Simulation summary

Q: What does PBEsol give for Hg2Zn3S4Se (I-4m2)?
A: The B_0 is 68 GPa.

Task: estimate the LDA result for a neutral Ni-site vacancy (site 1 of 5) in Ni7Sn8 (P2/m) (30-atom cell).
Answer: DOS within ~0.4 eV of E_F 0.454 states/eV per atom

Task: estimate the HSE06 result for TiIrRh (P2/c).
Answer: calculated E_g 0.00 eV

Q: What does r2SCAN+SOC give for In incorporated on the Au sublattice in ZrAu (P4/nmm) (1 in 16)?
A: The DOS within ~0.4 eV of E_F is 0.498 states/eV per atom.

Q: What does r2SCAN give for a (010) slab of fergusonite GdTaO4 (C2/c) (5.5 Å film)?
A: The total magnetic moment per atom is 1.17 μB per atom.

Q: What does vdW-DF-C09 give for a (010) slab of Sr2HfPbO6 (P21/c) (11.8 Å film)?
A: The ionization potential (IP) is 5.94 eV.

Q: What does PBEsol give for Au6Cu2Ga (C2/m)?
A: The DOS within ~0.4 eV of E_F is 0.290 states/eV per atom.

Task: estimate the HSE06 result for a (010) slab of BaPb4Se5 (Immm) (12.4 Å film).
Answer: calculated E_g 1.70 eV

Task: estimate the HSE06 result for the (010) surface of Nb2Co3Cu (Ama2) (4.1 Å film) (remark: doubtful: it includes the strain energy of another functional's geometry).
Answer: γ_surf 2.22 J/m²

Task: estimate the r2SCAN result for a neutral interstitial N atom in Hf6O (P-31m) (28-atom cell, Hf-rich) (remark: doubtful).
Answer: defect formation enthalpy ΔH_f -3.93 eV

Task: estimate the r2SCAN result for the (010) surface of Si2GeN4 (P21/m) (7.4 Å film).
Answer: ⟨d_NN⟩ 1.701 Å, film thickness t from the outermost nuclear positions 6.486 Å and minimum distance between any two atoms 1.599 Å

Task: estimate the r2SCAN+rVV10 result for a neutral Se vacancy (next to 3 Cr and 1 Cu) in Cu2Cr3SbSe8 (R-3m) (28-atom cell).
Answer: DOS within ~0.4 eV of E_F 0.210 states/eV per atom, spin polarisation near the Fermi level 21.38 %, cell spin magnetic moment 17.71 Bohr magnetons and maximum local spin moment 3.211 Bohr magnetons

Q: What does optB88-vdW give for Te incorporated on the Se sublattice in TiSe (P-6m2) (1 in 18)?
A: The DOS within ~0.4 eV of E_F is 0.441 states/eV per atom.

Q: What does r2SCAN give for Sr substituting for Ba (6-fold site) in Ba4HfO6 (R-3c) (1 in 16)?
A: The energy of substitution is -0.65 eV.

Task: estimate the r2SCAN result for a neutral Y-site vacancy (site 2 of 2) in LaY4Al5 (P4/mmm) (40-atom cell).
Answer: DOS within ~0.4 eV of E_F 0.511 states/eV per atom

Q: What does r2SCAN+rVV10 give for a (10-10) slab of V2ZnN (P63/mmc) (9.9 Å film)?
A: The γ_surf is 2.89 J/m².

Task: estimate the MACE-MPA-0 (machine-learned potential) result for Lu4Sc2Zn5Si (Cm).
Answer: isotropic aggregate V_S 2.052 km/s and Debye temperature from elastic constants 250.5 K

Task: estimate the HSE03 result for Ge incorporated on the N sublattice in CaMg2N2 (P-3m1) (1 in 18).
Answer: calculated largest spacing between adjacent energy levels near the Fermi level 1.472 eV, calculated occupied-unoccupied gap 0.000 eV, cell spin magnetic moment 1 Bohr magnetons and maximum local spin moment 0.289 Bohr magnetons
As measured, undoped CaMg2N2 (trigonal P-3m1) has a band gap of 3.2 eV (powder, 300 K, diffuse reflectance).

Task: estimate the MS0 result for Pb incorporated on the Mo sublattice (6-fold site) in ordered W0.5Mo4.5Ge3 (C2) (1 in 18) (remark: doubtful: it includes the strain energy of another functional's geometry).
Answer: energy of substitution 4.39 eV

Q: What does TM give for ordered Ge1.5Si15.5Ga (Fmm2) (middle pair) (remark: doubtful: it includes the strain energy of another functional's geometry)?
A: The pair interaction energy (negative = attractive) is -0.015 eV.

Task: estimate the PET-OMAD-S (machine-learned potential) result for NbVC (C2/m).
Answer: V/N 12.3 Å³/atom

Task: estimate the r2SCAN result for Cs4KNaAs2 (P-6m2).
Answer: V/N 42.4 Å³/atom

Q: What does GAM give for Sr4O2TeSe (Amm2)?
A: The formation energy is -1.86 eV per atom.

Task: estimate the MACE-MPA-0 (machine-learned potential) result for a (101) slab of SrCoZnP (P4/nmm) (3.5 Å film).
Answer: γ_surf 0.87 J/m²

Q: What does r2SCAN give for W2RuIr (C2/m)?
A: The V/N is 14.9 Å³/atom.

Task: estimate the LDA+U result for Pd substituting for Cu in Ba3Sc2Cu2O5S2 (I4/mmm) (1 in 4) (remark: doubtful: the moment doesn't fit the electron count, so bands are partly filled on this k-mesh).
Answer: cell spin magnetic moment 0.583 Bohr magnetons and maximum local spin moment 0.194 Bohr magnetons

Task: estimate the r2SCAN result for In incorporated on the Ge sublattice (site 1 of 3) in a sheet of ordered GeS0.25Se0.75 (1 in 16) (remark: doubtful).
Answer: WF 4.06 eV

Task: estimate the PET-OMat-S+D3(BJ) (machine-learned potential) result for Ge incorporated on the As sublattice in InAsS4 (I-4) (1 in 5).
Answer: energy of substitution -0.37 eV

Q: What does HSE06@PBE give for an atomically thin sheet of Sn3S4Se2 (C2/m) (2 layers)?
A: The calculated E_g is 1.63 eV.

Task: estimate the OFR2 result for Sr incorporated on the La sublattice in orthorhombic LaTiO3 (Pnma) (1 in 8) (remark: doubtful: it includes the strain energy of another functional's geometry).
Answer: energy of substitution -0.15 eV

Task: estimate the r2SCAN result for La incorporated on the Zr sublattice in AlB2-type ZrB2 (P6/mmm) (1 in 8).
Answer: DOS within ~0.4 eV of E_F 0.120 states/eV per atom

Q: What does PBEsol give for NiAsO4 (I41md)?
A: The softest optical mode frequency at q = 0 (negative if unstable) is 87.75 cm^-1.